{"compound": "tetragonal Rb3Mg2H7", "space_group": "I4/mmm", "method": "r²SCAN", "bulk modulus K [GPa]": 25}
{"compound": "perovskite NaMgF3", "space_group": "Pnma", "method": "r²SCAN", "bulk modulus K [GPa]": 78, "observed": "bulk modulus = 75.6 GPa (single crystal, Brillouin scattering)"}
{"compound": "triclinic Ca4NiCo3Si8O24", "space_group": "P1", "method": "r²SCAN", "bulk modulus K [GPa]": 121}
{"compound": "cubic ZnSeO4", "space_group": "F-43m", "method": "r²SCAN", "bulk modulus K [GPa]": 70}
{"compound": "tetragonal Li6Si2O7", "space_group": "P-421m", "method": "r²SCAN", "bulk modulus K [GPa]": 88}
{"compound": "orthorhombic Ca2PbO4", "space_group": "Pbam", "method": "r²SCAN", "bulk modulus K [GPa]": 118}
{"compound": "xonotlite (Ca6Si6O17(OH)2)", "space_group": "P-1", "method": "r²SCAN", "bulk modulus K [GPa]": 78}
{"compound": "scheelite-type CaMoO4", "space_group": "I41/a", "method": "r2SCAN+rVV10", "bulk modulus K [GPa]": 90, "observed": "bulk modulus = 83 GPa"}
{"compound": "rhombohedral Bi6TeO12", "space_group": "R-3", "method": "r²SCAN", "bulk modulus K [GPa]": 70}
{"compound": "K2NaYF6", "space_group": "Fm-3m", "method": "r²SCAN", "bulk modulus K [GPa]": 42}
{"compound": "monoclinic Cr2Rh5", "space_group": "C2/c", "method": "r²SCAN", "bulk modulus K [GPa]": 221}
{"compound": "monoclinic Cd2Ge2As3P", "space_group": "C2", "method": "r²SCAN", "bulk modulus K [GPa]": 64}
{"compound": "tetragonal HfGa3", "space_group": "I4/mmm", "method": "r²SCAN", "bulk modulus K [GPa]": 111}
{"compound": "cubic V13Rh3", "space_group": "Pm-3m", "method": "r²SCAN", "bulk modulus K [GPa]": 224}
{"compound": "hexagonal SmRhSn", "space_group": "P-62m", "method": "r²SCAN", "bulk modulus K [GPa]": 112}
{"compound": "monoclinic AlNbO4", "space_group": "C2/m", "method": "r²SCAN", "bulk modulus K [GPa]": 179}